First-principles data

Within MACE-MPA-0 (machine-learned potential), tetragonal strontium zirconium palladium antimonide (Sr2ZrPd3Sb4) (space group #115) is found to have an arithmetic mean of the Voigt and Reuss shear moduli of 13.98 GPa, an E_Hill of 39.29 GPa, an elastic tensor component C11 of 89.23 GPa, an elastic tensor component C12 of 51.30 GPa, an elastic tensor component C13 of 59.86 GPa and an elastic tensor component C33 of 108.7 GPa.

Within r2SCAN meta-GGA, tetragonal Au2CdGeS4 (space group #121) is found to have an average volume per atom of 22.6 Å^3/atom.

rhombohedral cadmium mercury sulfide (Cd5Hg2S7) (space group #160) was studied in HSE06 hybrid DFT, where its average volume per atom equals 25.7 Å^3/atom.

SrAg2SeTe (space group P3m1) was studied in r2SCAN meta-GGA, where its average volume per atom equals 27.1 Å^3/atom.

Within HSE06+D3, CuCN (space group P6mm) (remark: doubtful: two programs disagree under rev-vdW-DF2) is found to have an average volume per atom of 18.0 Å^3/atom.

Within SOGGA, tetragonal intermetallic Ti3Cu4 (space group #139) is found to have a density of states within about 0.2 eV of the Fermi energy of 0.542 states/eV per atom, a near-EF spin polarization of 3.36 % and a highest spin moment of any atom of 0.245 μB. In experiments on Ti3Cu4 (I4/mmm), the ordered moment is 0.17 μB (single crystal, for Ti, 5 K, single-crystal neutron diffraction).

ZrNi2Cu (space group I4/mmm) was studied in SevenNet-0 (machine-learned potential), where its elastic tensor component C44 equals 33.45 GPa, its Poisson's ratio νH in the Hill approximation equals 0.409, its isotropic aggregate VP equals 4.860 km/s, its aggregate shear-wave velocity VS equals 1.907 km/s and its θD^el equals 269.8 K.

trigonal intermetallic Rh4NiCu (space group #156) was studied in TM, where its calculated VBM–CBM gap equals 0.00 eV.